compound	space group	expt.	method	remark	formation energy from the elements [eV atom⁻¹]
monoclinic TiO	-	formation enthalpy -542.7 kJ/mol (monoclinic, 298 K)	r²SCAN	doubtful: it includes the strain energy of another functional's geometry	-2.75
trigonal BiSb5S6	P3m1, #156	-	DFT-LDA	doubtful: it includes the strain energy of another functional's geometry	-0.35
tetragonal SrCaZr2O6	P4/mmm, #123	-	r²SCAN	doubtful	-3.47
monoclinic SbGaAlN3	Cc, #9	-	DFT-LDA	doubtful: it includes the strain energy of another functional's geometry	-0.58
CdIn2SnO6	P-6m2	-	r2SCAN+D3(BJ)	doubtful: it includes the strain energy of another functional's geometry	-1.55
delta-MoN	P6_3mc, #186	MoN (phase not stated): formation enthalpy -17 kcal/mol	GGA-PBEsol	-	-0.60
tetragonal Fe7PtPd6	P4/mmm, #123	-	SevenNet-l3i5 (machine-learned potential)	-	-0.13
InAlO3	R32	-	GGA-PBEsol	-	-2.32
trigonal MgCuZnO3	P3m1, #156	-	MACE-MPA-0 (machine-learned potential)	-	-1.60
monoclinic Ga7SbAs8	Pm, #6	-	MACE-MPA-0 (machine-learned potential)	-	-0.26
hexagonal LaZn2	P6/mmm, #191	LaZn2 (Imma): formation enthalpy -101.1 kJ/mol (powder, 298 K, solution calorimetry in liquid tin)	GGA-PBEsol	-	-0.32
tetragonal YScAlN3	I4mm, #107	-	DFT-LDA	-	-1.83
tetragonal TiCoNiGa	P4mm, #99	-	r²SCAN	doubtful: it includes the strain energy of another functional's geometry	-0.43
tetragonal Re3MoO12	P4/mmm, #123	-	GGA-PBE	doubtful	-1.74
monoclinic ordered Sc0.5Ga0.5N	C2/m, #12	-	DFT-LDA	doubtful: it includes the strain energy of another functional's geometry	-1.52
rhombohedral In2GaAlO6	R3, #146	-	SevenNet-0+D3(BJ) (machine-learned potential)	-	-2.06